Simulation summary

| compound | space group | case | measured | method | remark | result |
|---|---|---|---|---|---|---|
| tetragonal SrMgPdSi2 | I-4m2, tetragonal | platinum at the palladium position (Pt_Pd), substituted fraction x = 1/5 | - | DFT-LDA | - | N(E) within ~0.4 eV of E_F 0.354 states/eV per atom |
| LaIrSiN | P4/nmm | Al substituting for Si, 1 in 8 | - | hybrid DFT (HSE06) | - | N(E) within ~0.4 eV of E_F 0.251 states/eV per atom |
| tetragonal Sr2MgAu | P4/mmm, tetragonal | - | - | DFT-LDA | doubtful | mean carrier speed at the Fermi energy 4.034 10⁵ m/s |
| trigonal Nb2CuCS2 | P3m1, trigonal | (11-20) surface plane, 6.6 Å thick | - | hybrid DFT (HSE06) | doubtful: it includes the strain energy of another functional's geometry | surface energy per unit area 1.4 J m-2 |
| In4GaN5 | Imm2 | - | - | rev-vdW-DF2 | doubtful: it includes the strain energy of another functional's geometry | E_f -0.1 eV/atom |
| tetragonal Y5PdIn4 | P4/mmm, tetragonal | (101) surface plane, 13.8 Å thick | - | optB88-vdW | - | N(E) within ~0.2 eV of E_F 0.868 states/eV per atom |
| orthorhombic Ba4Ga3Ge | Pmm2, orthorhombic | neutral missing germanium atom (v_Ge), 32-atom cell, chemical potentials of the pure elements | - | SOGGA11 | doubtful: it includes the strain energy of another functional's geometry | E_form 1.9 eV |
| Na2ThAg2Se4 | C2/m | (001) surface, 6.9 Å film | - | hybrid DFT (HSE06) | - | calculated direct band gap 2.118 eV |
| orthorhombic BaMgGe | Cmcm, orthorhombic | - | - | rev-vdW-DF2 | - | N(E) within ~0.4 eV of E_F 0.288 states/eV per atom |
| trigonal NaLiBe2As2 | P-3m1, trigonal | neutral beryllium interstitial (Be_i), 54-atom supercell | - | hybrid DFT (HSE06) | doubtful: the moment doesn't fit the electron count, so bands are partly filled on this k-mesh | calculated largest energy gap near the Fermi level 1.310 eV; calculated energy of the lowest unoccupied state relative to the highest occupied state 0.000 eV; net spin magnetization integrated over the cell 0.750 Bohr magnetons; largest on-site spin moment 0.153 Bohr magnetons |
| BaAg | Pnma | - | - | PET-OMAD-S (machine-learned potential) | - | E_f -0.2 eV/atom |
| Heusler TiCu2Al | - | - | volume 13.66 Å³/atom (diffraction) | DFT (PBEsol) | - | volume 13 Å^3/atom |
| monoclinic Ti2NiP | P21/m, monoclinic | (100) surface plane, 9.1 Å thick | - | r²SCAN+rVV10 | - | work function 4.4 eV |
| B4P2AsSb | P-4m2 | - | - | DFT (PBEsol) | - | calculated largest energy gap near the Fermi level 0.577 eV; calculated energy of the lowest unoccupied state relative to the highest occupied state 0.577 eV |
| monoclinic InWO4F | C2/m, monoclinic | neutral missing tungsten atom (v_W), 42-atom supercell | - | mBEEF | - | net spin magnetization integrated over the cell 4 Bohr magnetons; largest on-site spin moment 1.364 Bohr magnetons |
| tetragonal Ni2AuIn | I-4m2, tetragonal | - | - | MACE-MPA-0 (machine-learned potential) | without LO-TO splitting | top zone-centre optical mode 173 cm-1 |
| tetragonal Hf4Se | I-42d, tetragonal | (100) surface plane, 4.1 Å thick | - | DFT (PBEsol) | - | N(E) within ~0.2 eV of E_F 0.985 states/eV per atom |
| monoclinic Rb2InGaAs2O | Cm, monoclinic | - | - | r²SCAN+D3(BJ) | doubtful | directional harmonic mean hole mass ⟨1/m_h*⟩⁻¹ 0.409 mₑ |
| Nb2Si | I4/mcm | (101) surface, 7.8 Å film | - | DFT (PBEsol) | - | N(E) within ~0.2 eV of E_F 0.895 states/eV per atom |
| tetragonal FeCo2Ga | P4/mmm, tetragonal | neutral missing gallium atom (v_Ga), 32-atom supercell | - | DFT (r2SCAN) | - | N(E) within ~0.4 eV of E_F 0.518 states/eV per atom; spin polarization near the Fermi level -38.45 %; net spin magnetization integrated over the cell 46.76 Bohr magnetons; largest on-site spin moment 3.055 Bohr magnetons |
| monoclinic Ba2Mg2ScBi4 | C2/m, monoclinic | (001) surface plane, 7.2 Å thick | - | r²SCAN+SOC | doubtful: it includes the strain energy of another functional's geometry | surface energy per unit area 0.5 J m-2 |
| In3GaAl4P8 | P3m1 | neutral Ga-on-In antisite (site 1 of 3), 48-atom cell, from the pure elements | - | hybrid DFT (HSE06) | doubtful: it includes the strain energy of another functional's geometry | E_form -0.5 eV |
| ZrNb3Al2C2 | P3m1 | - | - | TM | doubtful: it includes the strain energy of another functional's geometry | E_f -0.6 eV/atom |
| NbO-type tungsten mononitride | - | neutral hydrogen interstitial (H_i), 48-site supercell, μ_N at the N-rich limit | - | r²SCAN+rVV10+SOC | - | E_form 0.5 eV |